## CdZnSSe (Cm)
HSE06@PBE results
theoretical largest E_g near the Fermi energy: 1.981 eV
theoretical HOMO-LUMO energy gap ΔE_HL: 1.981 eV
measured: Cd0.5Zn0.5S0.5Se0.5 (wurtzite, P63mc): band gap = 2.45 eV (film, 300 K, optical transmission)

## LiGaTe2 (P-4m2), neutral interstitial tellurium (Te_i), 32-atom host supercell
HSE06@PBE results
theoretical largest E_g near the Fermi energy: 1.242 eV
theoretical HOMO-LUMO energy gap ΔE_HL: 1.242 eV
measured: undoped LiGaTe2 (chalcopyrite, I-42d): band gap = 2.31 eV

## Li2Cu2SeTe (P4mm), bromine-for-tellurium substitution (BrTe), on 1 of 4 sublattice sites
r²SCAN results
theoretical largest E_g near the Fermi energy: 0.508 eV
theoretical HOMO-LUMO energy gap ΔE_HL: 0.000 eV

## NbVO5 (Pnma), molybdenum-for-vanadium substitution (Mo_V), on 1 of 4 sublattice sites
GGA-PBE results
theoretical largest E_g near the Fermi energy: 1.867 eV
theoretical HOMO-LUMO energy gap ΔE_HL: 0.000 eV

## SnGeO4 (Cmmm), neutral Ge-on-Sn antisite, 24-atom cell
GGA-PBE results
theoretical largest E_g near the Fermi energy: 0.606 eV
theoretical HOMO-LUMO energy gap ΔE_HL: 0.606 eV

## CsBr (I4/mmm), selenium-for-bromine substitution (SeBr), -1.5% (001) epitaxial strain, dopant fraction 1/16
HSE results
theoretical largest E_g near the Fermi energy: 2.648 eV
theoretical HOMO-LUMO energy gap ΔE_HL: 1.562 eV
net spin magnetic moment per cell: 1 μ_B
maximum spin magnetic moment on a single atom: 0.514 μ_B
measured: undoped CsBr (CsCl type, Pm-3m): band gap = 7.3 eV (mostly low-temperature values)

## SiGe (R-3m)
HSE06@PBE results
theoretical largest E_g near the Fermi energy: 1.041 eV
theoretical HOMO-LUMO energy gap ΔE_HL: 1.041 eV
measured: Si0.5Ge0.5 (alloy, amorphous): optical gap = 1.43 eV (film, hydrogenated a-Si,Ge:H, about 50 at.% Ge, magnetron sputtered, Tauc plot)

## MoWS3Se (P3m1)
HSE06@PBE results
theoretical largest E_g near the Fermi energy: 1.204 eV
theoretical HOMO-LUMO energy gap ΔE_HL: 1.204 eV